Task: estimate the DFT-PBEsol result for hexagonal NiFe intermetallic [P-6m2].
Answer: unit-cell edge length a 2.472 angstrom, c-axis length 4.057 angstrom, volumetric mass density 8.858 g/cm3, average distance from each atom to its closest neighbor 2.472 angstrom and shortest interatomic distance d<sub>min</sub> 2.472 angstrom
Measurements on NiFe (tetrataenite, P4/mmm) find a density of 8.28 g/cm³.

Q: What does DFT-PBEsol give for Ag substituting for Pt in PtCuAl4 [I422] (1 in 4)?
A: The unit-cell edge length a is 6.111 angstrom, the c-axis length is 4.952 angstrom, the avg. dopant–NN distance (10 neighbors) is 2.631 angstrom and the volume change per atom is 1.128 %.

Task: estimate the DFT-r2SCAN result for Cd<sub>Cu</sub> in hexagonal calcium copper phosphide CaCuP [P6<sub>3</sub>/mmc] (25% Cd doping).
Answer: unit-cell edge length a 4.061 angstrom, c-axis length 8.275 angstrom, avg. dopant–NN distance (3 neighbors) 2.504 angstrom and volume change per atom 7.183 %

Q: What does DFT-PBE give for Ti<sub>Sc</sub> in orthorhombic scandium tantalum boride ScTaB<sub>4</sub> [Pmmm] (substitution level 1/4)?
A: The unit-cell edge length a is 3.091 angstrom, the b lattice parameter is 3.365 angstrom, the c-axis length is 5.365 angstrom, the avg. dopant–NN distance (12 neighbors) is 2.441 angstrom and the volume change per atom is -1.502 %.

Q: What does DFT-PBE give for O substituting for N in In2NAs [R3m] (under -2% of biaxial strain in the (0001) plane (on the ordered crystal's own axes), 1 in 7)?
A: The unit-cell edge length a is 3.847 angstrom, the c-axis length is 20.31 angstrom, the avg. dopant–NN distance (4 neighbors) is 2.340 angstrom and the volume change per atom is 0.208 %.

Q: What does DFT-r2SCAN give for In5PAs3Sb [Cm]?
A: The unit-cell edge length a is 14.43 angstrom, the b lattice parameter is 4.357 angstrom and the c-axis length is 10.66 angstrom.

Q: What does PBE+D3(BJ) give for Ge<sub>Ga</sub> (next to 1 Ga and 3 Te) in hexagonal Ga<sub>2</sub>TeSe [P-6m2] (substitution level 1/16)?
A: The unit-cell edge length a is 3.942 angstrom, the c-axis length is 16.28 angstrom, the avg. dopant–NN distance (4 neighbors) is 2.623 angstrom and the volume change per atom is -0.355 %.

Q: What does DFT-PBE give for η-Sn<sub>4</sub>Au [Ccce]?
A: The unit-cell edge length a is 6.598 angstrom, the b lattice parameter is 11.96 angstrom, the c-axis length is 6.645 angstrom, the volumetric mass density is 8.512 g/cm3, the average distance from each atom to its closest neighbor is 2.911 angstrom and the shortest interatomic distance d<sub>min</sub> is 2.911 angstrom.
Experimentally, it has a = 6.547, b = 11.757, c = 6.496 Å (X-ray diffraction, on the paper's own axes). Experimentally, Sn4Au (η, PtSn4 type, Aea2) has a density of 9.2 g/cm³.

Task: estimate the DFT-PBEsol result for Zn<sub>Al</sub> (site 1 of 3) in trigonal indium aluminum phosphide InAlP<sub>2</sub> [P3m1] (11.1% Zn doping).
Answer: unit-cell edge length a 4.005 angstrom, c-axis length 19.62 angstrom, avg. dopant–NN distance (4 neighbors) 2.398 angstrom and volume change per atom -0.478 %

Q: What does DFT-PBEsol give for Ir2Co3 [C2/m]?
A: The unit-cell edge length a is 4.524 angstrom, the b lattice parameter is 2.616 angstrom, the c-axis length is 10.38 angstrom, the volumetric mass density is 15.34 g/cm3, the average distance from each atom to its closest neighbor is 2.504 angstrom and the average distance d<sub>avg</sub> from Ir to the 12 nearest atoms is 2.598 angstrom.

Q: What does PBE+D3(BJ) give for monoclinic BiSb<sub>3</sub>Se<sub>3</sub>Te<sub>3</sub> [Cm]?
A: The unit-cell edge length a is 19.65 angstrom, the b lattice parameter is 4.179 angstrom, the c-axis length is 7.238 angstrom, the volumetric mass density is 6.724 g/cm3, the average distance from each atom to its closest neighbor is 2.887 angstrom and the angle β between the conventional lattice vectors a and c is 97.09 degrees.

Q: What does DFT-PBEsol give for P<sub>O</sub> (site 4 of 4) in monoclinic yttrium tantalum niobium oxide Y<sub>2</sub>TaNbO<sub>8</sub> [C2] (substitution level 1/16)?
A: The unit-cell edge length a is 6.992 angstrom, the b lattice parameter is 11.10 angstrom, the c-axis length is 5.098 angstrom, the ⟨d<sub>NN</sub>⟩ at the dopant site is 2.387 angstrom and the volume change per atom is 4.027 %.